Q: What does PET-OMAD-S (machine-learned potential) give for SrO [P6$_{3}$/mmc]?
A: The volume is 17 Å³/atom.
In the lab, SrO (Fm-3m) shows a volume of 17.19 Å³/atom (298 K, diffraction).